Q: What does r2SCAN+rVV10 give for La2Ag5Cl12 in P-1?
A: The average volume per atom is 24.3 Å³ per atom.

Q: What does r2SCAN+rVV10 give for AgMo6Se6 in C2/m?
A: The average volume per atom is 21.5 Å³ per atom.

Q: What does r2SCAN+U give for Na2TiO2F in C2/m?
A: The average volume per atom is 11.3 Å³ per atom.

Task: estimate the r2SCAN result for La3Cu2Ga4 in C2/m.
Answer: average volume per atom 22.6 Å³ per atom

Q: What does r2SCAN give for CsKF3 in P21/m?
A: The average volume per atom is 20.8 Å³ per atom.

In the lab, SrMnO3 (P63/mmc) shows a volume of 11.64 Å³/atom (diffraction).
Task: estimate the r2SCAN+U result for SrMnO3 in P63mc.
Answer: average volume per atom 12.6 Å³ per atom

Task: estimate the r2SCAN result for TlGaO2 in Ima2.
Answer: average volume per atom 15.7 Å³ per atom

Q: What does r2SCAN give for La3Ni2Zn2Si4 in Immm?
A: The average volume per atom is 19.4 Å³ per atom.

Measurements on V3Te4 (C2/m) find a volume of 22.29 Å³/atom (diffraction).
Q: What does r2SCAN+rVV10 give for V3Te4 in P63/m?
A: The average volume per atom is 26.0 Å³ per atom.

Task: estimate the r2SCAN result for Rb2SnW3O12 in C2.
Answer: average volume per atom 15.6 Å³ per atom

Task: estimate the r2SCAN+U result for Ti19O30 in P1.
Answer: average volume per atom 10.9 Å³ per atom

Task: estimate the r2SCAN result for Rh3Pd2 in R-3m.
Answer: average volume per atom 14.2 Å³ per atom